Simulation summary

With r2SCAN meta-GGA, we obtain for IrCo5 in No. 189 a shear modulus of 101 GPa and a modulus of elasticity of 266 GPa.

With r2SCAN+rVV10, we obtain for NaLiSe in Pnma a shear modulus of 24 GPa and a modulus of elasticity of 59 GPa.

Calculations on Zn7Mo in No. 225 with r2SCAN meta-GGA yield a shear modulus of 52 GPa and a modulus of elasticity of 135 GPa.

With r2SCAN+U, we obtain for Ti2Fe4O9 in No. 1 a shear modulus of 71 GPa and a modulus of elasticity of 190 GPa.

With r2SCAN+U, we obtain for W7FeLi11O28 in No. 8 a shear modulus of 30 GPa and a modulus of elasticity of 79 GPa.

Calculations on Cd4TeS3 in No. 121 with r2SCAN+rVV10 yield a shear modulus of 15 GPa and a modulus of elasticity of 42 GPa.

With r2SCAN meta-GGA, we obtain for PdMgCa in No. 62 a shear modulus of 24 GPa and a modulus of elasticity of 62 GPa.

Calculations on MnCu4Te4 in No. 12 with r2SCAN+U yield a shear modulus of 17 GPa and a modulus of elasticity of 45 GPa.

Calculations on CuIr2Sc3 in No. 65 with r2SCAN meta-GGA yield a shear modulus of 61 GPa and a modulus of elasticity of 160 GPa.

Calculations on PrAgSb2 in P4/nmm with r2SCAN meta-GGA yield a shear modulus of 35 GPa and a modulus of elasticity of 89 GPa.

With r2SCAN+U, we obtain for MnTi2S6 in P-3m1 a shear modulus of 20 GPa and a modulus of elasticity of 49 GPa.

Calculations on L12 Ni3Ge with r2SCAN meta-GGA yield a shear modulus of 99 GPa and a modulus of elasticity of 257 GPa.

With r2SCAN meta-GGA, we obtain for Zn2OTe in No. 122 a shear modulus of 31 GPa and a modulus of elasticity of 84 GPa.

Calculations on monoclinic Ga2Se3 with r2SCAN meta-GGA yield a shear modulus of 23 GPa and a modulus of elasticity of 57 GPa. When Ga2Se3 (F-43m) is measured, the Young's modulus is 60.5 GPa (Berkovich nanoindentation).

With r2SCAN meta-GGA, we obtain for VCu2RbS4 in No. 40 a shear modulus of 13 GPa and a modulus of elasticity of 33 GPa.

With r2SCAN meta-GGA, we obtain for HgNi2Y2 in No. 71 a shear modulus of 31 GPa and a modulus of elasticity of 85 GPa.

With r2SCAN meta-GGA, we obtain for V2CdO6 in No. 60 a shear modulus of 48 GPa and a modulus of elasticity of 128 GPa.

With r2SCAN meta-GGA, we obtain for perovskite VDyO3 a shear modulus of 93 GPa and a modulus of elasticity of 242 GPa.

Calculations on InBi3Se6 in No. 160 with r2SCAN+rVV10 yield a shear modulus of 16 GPa and a modulus of elasticity of 41 GPa.

Calculations on W4Ni2C in Fd-3m with r2SCAN meta-GGA yield a shear modulus of 155 GPa and a modulus of elasticity of 403 GPa.

With r2SCAN meta-GGA, we obtain for NbNd2KO6 in No. 14 a shear modulus of 42 GPa and a modulus of elasticity of 99 GPa.

With r2SCAN+rVV10, we obtain for chalcopyrite InLiSe2 in No. 122 a shear modulus of 15 GPa and a modulus of elasticity of 39 GPa.

Calculations on CrHoO3 in No. 62 with r2SCAN meta-GGA yield a shear modulus of 108 GPa and a modulus of elasticity of 277 GPa.

With r2SCAN meta-GGA, we obtain for Mn2SiO4 in No. 148 a shear modulus of 20 GPa and a modulus of elasticity of 58 GPa. In experiments on Mn2SiO4 (Pnma), the shear modulus is 54.6 GPa (ultrasonic resonance).